Calculated properties

1. monoclinic AgCu4 in C2/m: PBEsol average volume per atom 12.4 Å³/atom
2. AgCu6Ga in Amm2: PET-MAD-S 1.6 (machine-learned potential) average volume per atom 12.6 Å³/atom
3. Fr3RbCuAg3 in Fmmm: PBEsol average volume per atom 39.1 Å³/atom
4. triclinic Ga2TeSe2 in P1: HSE06 average volume per atom 27.8 Å³/atom [experiment: Ga2TeSe2 (I41md): volume = 28.26 Å³/atom (diffraction)]
5. Ba3AsO in Pm-3m: PBEsol average volume per atom 28.6 Å³/atom
6. orthorhombic In3Ga2P5 in Imm2: PBEsol average volume per atom 23.1 Å³/atom
7. orthorhombic Ti2VPd in Ama2: PBEsol average volume per atom 14.8 Å³/atom
8. SnSSe in Pccm: rVV10 average volume per atom 31.1 Å³/atom
9. Ta6NiGe2 in P-62m: PBEsol average volume per atom 16.2 Å³/atom
10. rhombohedral PtPd2Ge4 in R-3m: PBEsol average volume per atom 17.3 Å³/atom
11. orthorhombic Cd4ZnSSe4 in Imm2: r2SCAN average volume per atom 26.9 Å³/atom
12. rhombohedral Mg2Zn3SSe4 in R3m: r2SCAN average volume per atom 23.4 Å³/atom
13. Pt5Ag4 in I4/mmm: r2SCAN average volume per atom 16.0 Å³/atom
14. HfZrS2Te2 in C2/m: rVV10 average volume per atom 27.9 Å³/atom
15. PdPt5Ge3 in Amm2: PET-OMat-S (machine-learned potential) average volume per atom 15.9 Å³/atom
16. AgZn2TlS4 in I-42m: PBEsol average volume per atom 21.9 Å³/atom
17. monoclinic Sc8CdAg3 in C2/m: MACE-MPA-0 (machine-learned potential) average volume per atom 22.6 Å³/atom
18. rutile tin(IV) oxide: HSE06 average volume per atom 12.1 Å³/atom [experiment: volume = 11.91 Å³/atom (diffraction)]
19. orthorhombic Rb2TeSe2 in Cmc21: r2SCAN average volume per atom 35.9 Å³/atom
20. monoclinic Co2Pt4Ni3 in C2/m: EAM (force field) average volume per atom 12.5 Å³/atom
21. monoclinic copper antimony disulphide (CuSbS2) in C2/c: r2SCAN (remark: doubtful: it relaxed to a cell whose proportions differ from the given one's by over 8%) average volume per atom 23.4 Å³/atom [experiment: CuSbS2 (Pnma): volume = 20.69 Å³/atom (diffraction)]
22. rhombohedral ScSbSe3 in R3m: r²SCAN+D3(BJ) average volume per atom 25.4 Å³/atom
23. monoclinic Zn4Sn2SiGeN8 in Pm: r2SCAN average volume per atom 12.1 Å³/atom
24. monoclinic Ti5C3Si2 in C2/m: r2SCAN average volume per atom 12.4 Å³/atom
25. tetragonal Zr3TiNb2Sb2 in I4mm: PBEsol average volume per atom 19.7 Å³/atom
26. tetragonal TaIr in P4/mmm: PBEsol average volume per atom 15.6 Å³/atom [experiment: TaIr (Pmma): volume = 15.47 Å³/atom (diffraction)]
27. orthorhombic CrSn2 in Fddd: PBEsol (remark: not the ground state) average volume per atom 20.5 Å³/atom
28. monoclinic Pd5Se4 in P21/c: r2SCAN average volume per atom 18.8 Å³/atom
29. tetragonal Sr6MgAg in I4/mmm: r2SCAN average volume per atom 44.4 Å³/atom
30. AgAl in Fd-3m: PBEsol average volume per atom 16.2 Å³/atom [experiment: AgAl (R-3m): volume = 17.18 Å³/atom (diffraction)]
31. monoclinic Be2HgZnSe4 in Cm: PBEsol average volume per atom 21.0 Å³/atom
32. Cd4OSe3 in Pmn21: PBEsol average volume per atom 24.7 Å³/atom